| formula | symmetry | system | method | result | experimental value |
|---|---|---|---|---|---|
| dilithium manganese silicate | Cc, No. 9 | - | r²SCAN+U | ΔEf -2.59 eV/atom | - |
| CsFe2S2 | I4/mmm, No. 139 | - | PBE | total magnetic moment per atom 0.00 μB per atom | - |
| TiOsPt2 | P4/mmm, No. 123 | - | r2SCAN | G-modulus 171 GPa; Young's modulus of elasticity 427 GPa | - |
| Rb2PbThF8 | Pm, No. 6 | - | an optimally tuned hybrid with spin-orbit coupling | theoretical E_gap 8.19 eV | - |
| Li3Ni3TiO8 | C2/m, No. 12 | - | r²SCAN+U | cell volume per atom 9.2 A^3/atom | - |
| ordered Cs0.5Na0.5F | Cmcm, No. 63 | - | r2SCAN | calculated density 3.90 g/cm³; energy relative to competing phases 62 meV/atom; E_coh 3.72 eV/atom | - |
| CuB5Se4 | I-4, No. 82 | - | HSE06 | theoretical Eg^dir 2.63 eV | - |
| ZrHg | Pm-3m | no spin | r2SCAN | cell volume per atom 21.5 A^3/atom | ZrHg (P4/mmm): volume = 20.65 Å³/atom (diffraction) |
| CaLu2O2F4 | P-3m1, No. 164 | - | PBEsol, harmonic | minimum PBEsol ω_opt at Γ (< 0 if imaginary) 95 cm-1; PBEsol maximum zone-center phonon frequency without the nonanalytic term 535 cm-1; minimum phonon wavenumber over wave vectors that double the unit cell (DFT-PBEsol, negative when imaginary) 41 cm-1; most negative imaginary-mode wavenumber calculated with the PBEsol functional (0 if none) 0 cm-1; upper edge of the PBEsol phonon spectrum 573 cm-1; mean vibrational frequency calculated with the PBEsol functional 276 cm-1 | - |
| Li7N2Cl | R-3m, No. 166 | - | HSE06 | theoretical E_gap 2.50 eV | - |
| Li4(PO4)F | Cc, No. 9 | - | r2SCAN | ΔEf -2.69 eV/atom | - |
| Eu2ReC3H | Immm | - | r2SCAN | bulk modulus B 121 GPa | - |